Calculated properties

PBEsol run on TiPtNi2Si4 (Pm) finished: DOS near E_F (about ±0.2 eV) = 0.500 states/eV per atom
SevenNet-0 (machine-learned potential) run on B6 Fe4 Ir4 La3 (Fmm2) finished: bulk modulus B_0 = 179 GPa
r2SCAN run on Bi1 K2 Nb1 O6 (Pmm2) finished: formation enthalpy = -2.02 eV/atom
r2SCAN run on In2 N1 P1 (P3m1) (remark: doubtful: it includes the strain energy of another functional's geometry) finished: formation enthalpy = -0.05 eV/atom
r2SCAN run on calcium hexaboride (Pm-3m), uniaxial strain ε = -0.75% along [001] finished: strain energy = 0.859 meV/atom, uniaxial stress σ (positive in tension) = -3.318 GPa
PBEsol run on CsCl-type AlNi, biaxial ε_∥ = +4.5%, (111) plane finished: DOS near E_F (about ±0.2 eV) = 0.438 states/eV per atom, mean Fermi velocity ⟨v_F⟩ = 7.048 10⁵ m/s, strain energy = 51.59 meV/atom, mean in-plane stress σ_∥ (positive = tensile) = 14.52 GPa
PBE run on Cu2 Ga1 O4 Sc1 (P-3m1) finished: elastic stiffness c33 = 397.7 GPa, elastic stiffness c44 = 25.34 GPa, Hill-averaged Poisson ratio = 0.341, polycrystalline longitudinal sound velocity = 6.300 km/s, v_t (polycrystal) = 3.098 km/s, θ_D^el = 449.6 K
GFN1-xTB (tight binding) run on B6 N5 Sb1 (Cm) (remark: doubtful: it relaxed to a cell whose proportions differ from the given one's by over 8%) finished: DOS near E_F (about ±0.4 eV) = 0.113 states/eV per atom
PBEsol run on Pb1 S1 Se1 Sn1 (R3m) finished: formation enthalpy = -0.49 eV/atom
MACE-MPA-0 (machine-learned potential) run on Sn3Ge2Si (P3m1) finished: frequency of the lowest Γ-point optical mode (negative values denote imaginary frequencies) = 41.06 cm⁻¹
PBE run on Al2 La1 O6 Y1 (I-42m), +1.6% [100] uniaxial strain, lateral dimensions fixed finished: mean distance to the closest neighbouring atom = 2.017 Å, shortest Y–X distance (X in the first shell) = 2.355 Å, longest Y–neighbour distance in the first coordination sphere = 2.355 Å
PBE run on Ge3 Si5 (P-43m), biaxial ε_∥ = -2.4%, (111) plane finished: cell parameter a = 5.495 Å, mass per unit volume = 3.589 g/cc, mean distance to the closest neighbouring atom = 2.361 Å, shortest Ge–X distance (X in the first shell) = 2.381 Å, longest Ge–neighbour distance in the first coordination sphere = 2.413 Å, out-of-plane strain normal to (111) = 0.952 %
PBE run on Ge1 In1 Sr1 (Pnma) finished: DOS near E_F (about ±0.4 eV) = 0.350 states/eV per atom
PBE+D3(BJ) run on Mo1 S8 W3 (P-6m2), +1% [1-100] uniaxial strain, lateral dimensions fixed finished: frequency of the lowest Γ-point optical mode (negative values denote imaginary frequencies) = 19.81 cm⁻¹
r2SCANh run on Cr1 Sn1 Te3 (R-3) finished: net magnetization = 0.60 μ_B/atom
r2SCAN run on K1 O6 Sc1 Sn2 (Amm2) finished: formation enthalpy = -2.20 eV/atom
revTPSS run on SnSiGe2 (R3m), +0.8% uniaxial strain along [0001] finished: atomic volume = 25.2 Å3/atom
PBE run on tantalum disilicide (I4/mmm) finished: DOS near E_F (about ±0.2 eV) = 0.284 states/eV per atom, mean Fermi velocity ⟨v_F⟩ = 7.411 10⁵ m/s, Hill shear modulus = 140.9 GPa, Hill-averaged Young's modulus = 335.5 GPa, elastic stiffness c11 = 272.7 GPa, elastic stiffness c12 = 137.4 GPa [lab value: TaSi2 (P6422): shear modulus 151 GPa (295 K, resonant ultrasound spectroscopy), Young's modulus 359 GPa (295 K, resonant ultrasound spectroscopy)]
LDA run on Cr1 O6 Rb1 V1 (Imma), at a pressure of 4 GPa finished: calculated VBM–CBM gap = 0.70 eV
PET-OMat-S (machine-learned potential) run on Ge6 Nb1 Ti2 (C222), biaxial ε_∥ = -2%, (010) plane finished: atomic volume = 15.8 Å3/atom
RPBE run on As1 I1 Ni1 Pt1 (P3m1), at a pressure of 8 GPa finished: DOS near E_F (about ±0.2 eV) = 0.465 states/eV per atom, mean Fermi velocity ⟨v_F⟩ = 4.358 10⁵ m/s
rigid-ion Morse (force field) run on Sr2TiSnO6 (P4/mmm) finished: frequency of the lowest Γ-point optical mode (negative values denote imaginary frequencies) = 27.77 cm⁻¹
PBEsol run on Al1 Cu2 Ga1 O4 (P-3m1), uniaxial strain ε = +1% along [0001] finished: cell parameter a = 2.904 Å, unit-cell edge length c = 11.48 Å, mass per unit volume = 5.701 g/cc, mean distance to the closest neighbouring atom = 1.887 Å, shortest O–X distance (X in the first shell) = 1.863 Å, longest O–neighbour distance in the first coordination sphere = 1.978 Å
PBE+D3(BJ) run on Se8 W3 Zr1 (P-6m2) finished: atomic volume = 20.8 Å3/atom